Calculated properties

With r²SCAN, we obtain for a neutral Mo vacancy (site 1 of 5) in WMo11 (Immm) (24-atom cell, W-rich) an energy of formation of 3.32 eV.
Calculations on the (110) surface of Ru₃VSi₂ (P4/mmm) (8.2 Å thick layer) with rMS-RPBEl yield a magnetic moment per atom of 0.03 μB/atom.
Calculations on InAg₄ (R-3m) with r²SCAN yield a volume of 18.6 Å³ per atom.
Calculations on the (010) surface of Sn₂Ni₃CuSb (Cm) (6.0 Å thick layer) with r²SCAN yield a DOS near EF (about ±0.2 eV) of 0.600 states/eV per atom.
With HSE06+D3(BJ), we obtain for a selenium-on-tellurium substitution (site 5 of 5) in Hf₃STe₅ (P3m1) (1 of 20 replaced) a DOS near EF (about ±0.4 eV) of 0.123 states/eV per atom.
With PET-OMat-S (machine-learned potential), we obtain for the (10-10) surface of Ni₃Pd (R-3m) (4.4 Å thick layer) a surface energy per unit area of 1.90 J m-2.
Calculations on the (001) surface of SnPt₄ (Imma) (22.0 Å thick layer) with rMS-RPBEl yield a work function φ of 4.90 eV.
With HSE, we obtain for the (010) surface of InGaPAs (Pmm2) (14.2 Å film) a calculated energy band gap of 1.16 eV.
Calculations on N substituting for O (next to 2 Ir and 1 W) in IrWO5 (Amm2) (1 in 20) with HSEsol yield a DOS near EF (about ±0.4 eV) of 0.179 states/eV per atom.
With rMS-RPBEl, we obtain for a mercury-on-silver substitution in AlAgTe₂ (I-42d) (1 of 8 replaced) a calculated highest occupied to lowest unoccupied eigenvalue gap of 0.000 eV.
With GGA-PBEsol, we obtain for a neutral Al-on-Au antisite in Au2AgAl (P4/mmm) (32-atom cell) a DOS near EF (about ±0.4 eV) of 0.285 states/eV per atom.
Calculations on the (100) surface of RuNb₇ (I4/mmm) (6.9 Å thick layer) with r²SCAN yield a DOS near EF (about ±0.2 eV) of 1.127 states/eV per atom.
With SCAN+rVV10, we obtain for Cr₅KS₈ (C2/m) (remark: not the ground state) a maximum local spin moment of 2.999 μ_B.
With PET-OMat-S (machine-learned potential), we obtain for Au (C2/m) a volume of 18.0 Å³ per atom. As measured, Au (Fm-3m) has a volume of 16.96 Å³/atom (diffraction).
With r²SCAN, we obtain for a thallium-on-indium substitution (site 1 of 2) in In₅Ti₂ (P4/mbm) (1 of 20 replaced) an energy of substitution of 0.54 eV.
Calculations on NiTi₃Ge₂Si₂ (Pm) with HISS yield a DOS near EF (about ±0.4 eV) of 0.373 states/eV per atom.
With rSCAN, we obtain for ZrTi3B2 (Cm) a DOS near EF (about ±0.4 eV) of 0.779 states/eV per atom.
Calculations on the (010) surface of Nb3WMo6 (P21/m) (8.9 Å film) with HSE yield a calculated energy band gap of 0.00 eV.
With HSE, we obtain for the (010) surface of MnAg₃F₇ (Cm) (10.6 Å thick layer) a maximum local spin moment of 2.698 μ_B.
Calculations on a (110) film of La3CuO6 (about 10 Å thick (on the ordered crystal's own axes), with S for the outermost O) with HSEsol yield a conduction band minimum below the vacuum level of 5.02 eV.
Calculations on Sn substituting for Mg (13-fold site) in Mg2Ga (P-62c) (4.17% Sn) with HSE yield a DOS near EF (about ±0.4 eV) of 0.289 states/eV per atom.
With r²SCAN, we obtain for a bismuth-on-sulfur substitution (site 8 of 8) in ordered Mg₀.₂₅Zn₀.₇₅S (P3m1) (doped with 4.17% bismuth) a total spin moment per cell of 1 μ_B and a maximum local spin moment of 0.233 μ_B.
Calculations on neutral antisite magnesium on the germanium sublattice in Mg₂Sr₂SiGe (P4mm) (periodic cell with 24 atoms) with MVS yield a DOS near EF (about ±0.4 eV) of 0.214 states/eV per atom.
With r²SCAN, we obtain for a (100) film of Hf2In5 (about 10 Å thick, with Tl for the outermost In) a work function φ of 3.81 eV.